Computed values

| crystal | symmetry | case | theory | remark | result | measured |
|---|---|---|---|---|---|---|
| anti-Ruddlesden-Popper Ba4Bi2O | - | - | r²SCAN+rVV10 | - | mass per unit volume 6.33 g/cm³; ΔE vs. competing phases -56 meV/atom; cohesive energy of the solid 4.13 eV atom⁻¹ | - |
| SrCa2Ag | Cmcm | - | r²SCAN | the magnetic order is undecided | maximum on-site magnetic moment 0.02 Bohr magnetons; volume magnetization μ0M 0.02 T; magnitude of the spin polarisation P at the Fermi energy 5 % | - |
| ThGeO4 | I41/a | - | r²SCAN | - | electron DOS mass 0.71 m0; valence-band DOS effective mass 9.19 m0; minimum interband spacing to the next-higher band over near-edge electron states 0.75 eV; minimum directional electron effective mass 0.69 m0; maximum directional electron effective mass 0.79 m0; energy separation between the CBM and the opposite-spin conduction band edge 0.00 eV | - |
| V6NiSi | Pm-3 | (221) surface | r²SCAN | - | surface energy σ 2.70 J/m^2 | - |
| InAl2P3 | Cc | - | r²SCAN+rVV10 | - | mass per unit volume 3.30 g/cm³; ΔE vs. competing phases 3 meV/atom; cohesive energy of the solid 4.06 eV atom⁻¹ | - |
| Na3AlP2 | Ibam | - | r²SCAN | - | atomic volume 22.3 A^3/atom | volume 22.63 Å³/atom (diffraction) |
| Li2Mn5F12 | P2_1/c | - | r²SCAN+U | - | shear modulus of elasticity 29 GPa; Young's modulus E 77 GPa | - |
| SrCuGe3 | Cmmm | - | r²SCAN | - | magnetic moment 0.00 μB per atom | - |
| TiRhCu2 | I4/mmm | - | r²SCAN+rVV10 | - | mass per unit volume 8.99 g/cm³; ΔE vs. competing phases -11 meV/atom; cohesive energy of the solid 5.16 eV atom⁻¹; DOS(EF) 0.43 per eV per atom | - |
| Ti4Ni2P3 | Amm2 | interstitial H | r²SCAN | - | H binding energy (one added atom) -0.09 eV; relaxation volume Ω_rel of an interstitial hydrogen atom 2.1 Å^3; M_tot(host cell + one H atom) − M_tot(host cell) 0.00 Bohr magnetons | - |
| ordered Ga0.75Al0.25P | P-43m | - | r²SCAN | - | atomic volume 20.4 A^3/atom | - |
| Ruddlesden–Popper NaNdTiO4 | P4/nmm | - | HSE | - | atomic volume 12.8 A^3/atom | - |
| ScTa2S6 | C2/m | - | r²SCAN+D4 | - | mass per unit volume 5.28 g/cm³; ΔE vs. competing phases 20 meV/atom; DOS(EF) 0.36 per eV per atom | - |
| PtSe4 | P2_1/c | - | HSE | - | computed band gap 0.00 eV | - |
| Li2FeCl4 | Imma | - | r²SCAN+U+rVV10 | - | atomic volume 19.6 A^3/atom | - |
| Rb8Na16Sb7AsSe32(301) | I-42m | - | r²SCAN | perhaps lowered by a distortion | surface energy σ 0.30 J/m^2 | - |